Calculated properties

tetragonal Cu3 Ru2 [I4/mmm, no. 139] was studied in DFT (LDA), where its volume equals 12.0 Å³ per atom.
titanite (CaTiSiO5) [C2/c, no. 15] was studied in DFT-HSE06, where its mean distance from Si to its 4 nearest neighbours equals 1.634 Å.
Within DFT-PBEsol, tetragonal As1 Zn2 [P4/nmm, no. 129] is found to have a resistivity times mean free path, ρλ (along c) of 7.640 10⁻¹⁶ Ω m².
monoclinic C2 Nb1 Zr2 [C2/c, no. 15] was studied in DFT-HSE06, where its theoretical band gap equals 0.00 eV.
Within DFT-HSE06, AlIn2BNP3 [Cm] is found to have an energy of mixing from Al3BNP3 and In3BNP3 in the Cm structure of -43.82 meV/atom.
Measurements on unstrained WO3 (P21/c) find a volume of 13.22 Å³/atom (diffraction). WO3 [P-421m] (-1.5% biaxial strain in the (100) plane) was studied in DFT-r2SCAN, where its volume equals 13.7 Å³ per atom.
Experimentally, unstrained Cr3Si (A15, Pm-3n) has a band gap of 0 eV (metallic, no gap). Cr3Si [Fm-3m] (-1.6% uniaxial strain along [001]) was studied in DFT-r2SCAN (remark: doubtful), where its theoretical band gap equals 0.00 eV.
Within DFT-r2SCAN, cubic Al1 Co7 [Fm-3m, no. 225] (-0.75% uniaxial strain along [001]) is found to have a theoretical band gap of 0.00 eV.